Simulation summary

## VAu2 (space group Cmcm)
DFT-LDA results
remark: in its own antiferromagnetic order
magnetic moment: 0.00 Bohr magnetons per atom

## 1T-VSe2
r2SCAN+rVV10 results
magnetic moment: 0.36 Bohr magnetons per atom

## kagome CsTi3Bi5
AM05 results
magnetic moment: 0.00 Bohr magnetons per atom

## SrFe2As2 (space group I4/mmm)
BLYP results
remark: in its own antiferromagnetic order
magnetic moment: 0.00 Bohr magnetons per atom

## gillespite I (BaFeSi4O10)
MS2 results
magnetic moment: 0.25 Bohr magnetons per atom

## perovskite RbCoF3
AM05 results
remark: in its own antiferromagnetic order
magnetic moment: 0.00 Bohr magnetons per atom

## Cr5Si3 (space group I4/mcm)
MS2 results
remark: in its own antiferromagnetic order
magnetic moment: 0.00 Bohr magnetons per atom

## rutile-type RuO2
RPBE results
magnetic moment: 0.00 Bohr magnetons per atom

## α-Tb
revPBE results
remark: 4f moments left out
magnetic moment: 0.00 Bohr magnetons per atom
observed: saturation moment per atom = 9.34 μB (hcp, 0 K)

## bcc V
rVV10 results
magnetic moment: 0.00 Bohr magnetons per atom

## BiMnO3 (space group C2/c)
rVV10 results
magnetic moment: 0.80 Bohr magnetons per atom
observed: saturation moment per atom = 0.72 μB (monoclinic distorted perovskite, ceramic, 5 K, magnetometry)

## MnB4 (space group P21/c)
MS2 results
remark: in its own antiferromagnetic order
magnetic moment: 0.00 Bohr magnetons per atom

## Cu12Sb4S13 tetrahedrite
optB88-vdW results
magnetic moment: 0.00 Bohr magnetons per atom

## FeOCl (space group Pmmn)
optB88-vdW results
remark: in its own antiferromagnetic order
magnetic moment: 0.00 Bohr magnetons per atom

## joegoldsteinite (MnCr2S4)
rVV10 results
magnetic moment: 0.14 Bohr magnetons per atom
observed: saturation moment per atom = 0.1757 μB (single crystal, 1.8 K, SQUID magnetometry)

## half-Heusler MnNiSb
r2SCAN+D3 results
magnetic moment: 1.35 Bohr magnetons per atom
observed: saturation moment per atom = 1.4 μB (ground state)

## BaCuB2O5 (space group C2)
revPBE+D3 results
remark: in its own antiferromagnetic order
magnetic moment: 0.00 Bohr magnetons per atom

## inverse Heusler Fe2CoSi (space group F-43m)
MS2 results
magnetic moment: 1.25 Bohr magnetons per atom
observed: saturation moment per atom = 1.22 μB (polycrystal, 5 K, SQUID magnetometry at 5 T)

## orthorhombic NdFeO3
LAK results
remark: in its own antiferromagnetic order; 4f moments left out
magnetic moment: 0.00 Bohr magnetons per atom

## LiGdF4 (space group I41/a)
revPBE results
remark: in its own antiferromagnetic order
magnetic moment: 0.00 Bohr magnetons per atom

## delta-TiH2 (space group Fm-3m)
PBE0 results
magnetic moment: 0.10 Bohr magnetons per atom

## LuCo3 (space group R-3m)
BEEF-vdW results
magnetic moment: 0.95 Bohr magnetons per atom

## perovskite YbFeO3
GGA-PBE results
magnetic moment: 0.75 Bohr magnetons per atom
observed: saturation moment per atom = 0.009 μB (orthoferrite, in a saturating field, weak ferromagnetic moment of canted antiferromagnet)

## Magnéli phase V5O9
revPBE results
magnetic moment: 0.50 Bohr magnetons per atom

## orthorhombic EuF3
RPBE results
remark: it relaxed far from the starting structure
magnetic moment: 1.50 Bohr magnetons per atom

## monazite CePO4
revPBE+D3 results
magnetic moment: 0.17 Bohr magnetons per atom

## Ni2In-type MnPtGa
r2SCAN meta-GGA results
magnetic moment: 1.35 Bohr magnetons per atom
observed: saturation moment per atom = 1.05 μB (Ni2In type, powder, magnetometry)

## AlB2-type UB2
B3LYP results
remark: in its own antiferromagnetic order
magnetic moment: 0.00 Bohr magnetons per atom

## LaIr3 (space group R-3m)
BLYP results
magnetic moment: 0.00 Bohr magnetons per atom

## Ba3NiTa2O9 (space group P-3m1)
r2SCAN+D4 results
remark: in its own antiferromagnetic order
magnetic moment: 0.00 Bohr magnetons per atom

## CsGdCdSe3 (space group Cmcm)
revPBE results
remark: in its own antiferromagnetic order
magnetic moment: 0.00 Bohr magnetons per atom

## tetragonal Fe2B
r2SCAN meta-GGA results
magnetic moment: 1.55 Bohr magnetons per atom
observed: saturation moment per atom = 1.28 μB (Al2Cu type, bulk magnetic measurements)